compound  space group  case  experiment  theory  remark  cell volume per atom [Å³/atom]
SnAlTe3  P-31m, no. 162  -1% biaxial strain in the (0001) plane  -  rVV10  -  32.8
CZTS  P-42m, no. 111  -  Cu2ZnSnS4 (I-4): volume 20.02 Å³/atom (293 K, diffraction)  LDA  -  18.9
Mg2Cd4STe5  P3m1, no. 156  -  -  PET-OMAD-S (machine-learned potential)  -  32.1
AgIrTe4  P2/m, no. 10  at 1 GPa  -  TM  -  25.2
Fr3At2IBr3Cl3  Cm, no. 8  -  -  r2SCAN  -  40.8
CoAu7  Fm-3m, no. 225  -  -  MACE-MPA-0 (machine-learned potential)  not the ground state  17.4
ordered Mg0.4Zn0.6O  I-4m2, no. 119  at 6 GPa  -  r2SCAN  -  11.4
WHfK2O6  Fm-3m, no. 225  -  -  r2SCAN  -  12.9
VSc3O6  R3, no. 146  -  -  HSE06  -  11.2
Fe2CrCSn  P4/mmm, no. 123  +1.5% uniaxial strain along [001]  -  HSE06  doubtful  14.3
RuW2Ta  Pm, no. 6  -  -  r2SCAN  -  15.8
RhTi4  R-3m, no. 166  -  -  optB86b-vdW  -  15.6